| crystal | space group | case | method | result | experiment |
|---|---|---|---|---|---|
| TaP | I4_1md | Hf-on-Ta substitution (Hf_Ta), substituted fraction x = 1/18 | r2SCAN meta-GGA | cell parameter a 3.329 Å; lattice parameter c 11.44 Å; doped-site bond distance d_avg, averaged over the 6 nearest neighbours 2.570 Å; atomic volume change ΔΩ/Ω0 0.624 % | - |
| In3GaTeSeS2 | Pm | - | DFT (PBEsol) | cell parameter a 4.585 Å; unit-cell parameter b 4.057 Å; lattice parameter c 10.76 Å; calculated density 5.682 g/cm^3; average nearest-neighbor distance 2.532 Å; β angle of the conventional unit cell 90.26 degrees | - |
| CaTaGe | P4/nmm | - | r2SCAN meta-GGA | cell parameter a 4.057 Å; lattice parameter c 7.999 Å | - |
| ZrS | I41md | Sn substituting for Zr, 1 in 18 | r2SCAN meta-GGA | cell parameter a 3.471 Å; lattice parameter c 12.04 Å; doped-site bond distance d_avg, averaged over the 6 nearest neighbours 2.804 Å; atomic volume change ΔΩ/Ω0 1.321 % | - |
| ZrCoGa | P-62m | - | r2SCAN meta-GGA | cell parameter a 6.913 Å; lattice parameter c 3.323 Å; calculated density 7.965 g/cm^3; average nearest-neighbor distance 2.560 Å; minimum interatomic distance 2.455 Å | - |
| In2GaSe3 | C2/m | - | r2SCAN+D3(BJ) | cell parameter a 11.23 Å; unit-cell parameter b 3.970 Å; lattice parameter c 14.90 Å | - |
| SrCu | Pnma | - | r2SCAN meta-GGA | cell parameter a 16.65 Å; unit-cell parameter b 4.349 Å; lattice parameter c 6.252 Å | - |
| UScS3 | Cmcm | - | DFT (PBEsol) | cell parameter a 3.650 Å; unit-cell parameter b 11.99 Å; lattice parameter c 8.965 Å | a = 3.75, b = 12.11, c = 9.18 Å (single crystal, 100 K, single-crystal X-ray diffraction, on the paper's own axes) |